First-principles data

## HfSSe [P6_3mc, no. 186], uniaxial strain ε = +1.5% along [1-100]
DD-RSH-CAM results
calculated direct gap Eg,dir: 2.244 eV

## CrFeRhGe [F-43m, no. 216]
PBEsol results
crystallographic density Dx: 9.507 g/cm^3
average nearest-neighbor distance: 2.524 angstrom
length of lattice vector a: 5.828 angstrom
average of the 8 shortest interatomic distances from the Cr site: 2.524 angstrom

## Mg6SeS2Te3 [P31m, no. 157], (0001) plane strained biaxially by +1%
r2SCAN results
calculated band gap Eg: 2.25 eV

## Ti3Si3CN5 [P3m1, no. 156]
MACE-MPA-0 (machine-learned potential) results
remark: without LO-TO splitting
top zone-centre optical mode: 680 cm⁻¹

## Ti2Nb7 [C2/m, no. 12], at 2 GPa
PBEsol results
volume per atom: 17.1 Å^3/atom

## SrCaPb2Te4 [P2/m, no. 10]
HSE06 results
calculated band gap Eg: 2.07 eV

## PtNO2F6 [Cmmm, no. 65], uniaxial strain ε = -1.6% along [010]
r2SCAN+D3(BJ) results
mean density of states in a window of roughly ±0.2 eV centred on EF: 0.542 states/eV per atom
spin polarization near the Fermi level: -94.01 %
highest spin magnetic moment among all atomic sites: 0.479 Bohr magnetons
E_strain: 0.459 meV atom⁻¹
uniaxial stress (+ tensile, − compressive): -0.609 GPa

## delta′-NbN [P63/mmc], at 1.5 GPa, started as NiAs type
vdW-DF2 results
calculated band gap Eg: 0.00 eV
measured: NbN (Fm-3m) at ambient pressure: band gap = 0 eV (a metal, no gap)